TaP (P6_3/mmc) by r²SCAN (remark: doubtful) -> total EPC strength λ 0.411
IrO2 (P42/mnm), -0.75% biaxial strain in the (100) plane by PBEsol -> total EPC strength λ 0.159, electron mean free path at 300 K 16.12 nm
Al, under biaxial strain of +0.5% in the (110) plane by r²SCAN (remark: doubtful: the k-mesh, or the interpolation on it, may be too coarse) -> total EPC strength λ 0.380, electron mean free path at 300 K 26.50 nm [experimental value: unstrained Al (Fm-3m): electron–phonon coupling constant = 0.42 (inversion of superconducting tunnelling spectra)]
YB6 (Pm-3m), 5 GPa by PBEsol -> total EPC strength λ 1.163 [experimental value: YB6 (hexaboride, Pm-3m) at ambient pressure: electron–phonon coupling constant = 0.9 (single crystal, tunnelling, tunneling spectroscopy)]
B19 MoPt by PBEsol -> total EPC strength λ 0.519, electron mean free path at 300 K 5.417 nm
NbMo (Pm-3m) by r²SCAN -> total EPC strength λ 0.288, electron mean free path at 300 K 15.43 nm
fcc Ti, 12 GPa by r²SCAN -> total EPC strength λ 1.168, electron mean free path at 300 K 1.761 nm [experimental value: Ti (P63/mmc) at ambient pressure: electron–phonon coupling constant = 0.38 (empirical, from tunnelling, Tc and specific heat)]
LaB6 (Pm-3m) by r²SCAN -> total EPC strength λ 0.225, electron mean free path at 300 K 23.89 nm [experimental value: electron–phonon coupling constant = 0.33 (by McMillan's formula, from superconducting transition temperature)]
AlB2-type ZrB2 (P6/mmm), -0.5% biaxial strain in the (10-10) plane by r²SCAN -> total EPC strength λ 0.125, electron mean free path at 300 K 48.65 nm
Ag by r²SCAN -> total EPC strength λ 0.140, electron mean free path at 300 K 49.34 nm [experimental value: electron–phonon coupling constant = 0.1 (empirical, from tunnelling, Tc and specific heat)]
hexagonal close-packed K by r²SCAN (remark: doubtful) -> total EPC strength λ 0.097 [experimental value: K (Im-3m): electron–phonon coupling constant = 0.11 (point-contact (transport-like) lambda, free-electron model, point-contact spectroscopy)]
Mo, shear strain of +1.5% between the [110] and [001] directions by PBEsol -> total EPC strength λ 0.430, electron mean free path at 300 K 12.68 nm [experimental value: Mo (bcc, Im-3m): electron–phonon coupling constant = 0.41 (by McMillan's formula, Coulomb pseudopotential taken as 0.13)]
ScRh3B (Pm-3m) by r²SCAN -> total EPC strength λ 0.312, electron mean free path at 300 K 5.098 nm
Pt by r²SCAN -> total EPC strength λ 0.698, electron mean free path at 300 K 5.053 nm [experimental value: electron–phonon coupling constant = 0.6 (empirical, from tunnelling, Tc and specific heat)]
Cu3Au-type PtCu3 by PBEsol (remark: doubtful) -> total EPC strength λ 0.127, electron mean free path at 300 K 28.56 nm
Ba (Im-3m) by r²SCAN -> total EPC strength λ 0.220, electron mean free path at 300 K 14.08 nm
CaF2-type PtGa2, ε_biax = +2% in the (110) plane, all other strains zero by PBEsol -> total EPC strength λ 0.722, electron mean free path at 300 K 6.792 nm
TaReMoP3 (P-6) by PBEsol (remark: doubtful) -> total EPC strength λ 0.325
TaNbMoP3 (P-6) by PBEsol (remark: doubtful) -> total EPC strength λ 0.231
Li (Fm-3m) by PBEsol -> total EPC strength λ 0.380, electron mean free path at 300 K 10.54 nm [experimental value: Li (phase not stated): electron–phonon coupling constant = 0.4 (recommended thermodynamic lambda)]
CsCl-type RhY by PBEsol (remark: doubtful) -> total EPC strength λ 0.116
γ-VH2 (Fm-3m) by r²SCAN -> total EPC strength λ 0.357, electron mean free path at 300 K 5.031 nm
C15 ZrW2, under biaxial strain of +1% in the (110) plane by PBEsol -> total EPC strength λ 0.219, electron mean free path at 300 K 13.92 nm
HfNbC2 (P4/nmm), m/n superlattice, m = 2, n = 2 by PBEsol -> total EPC strength λ 0.816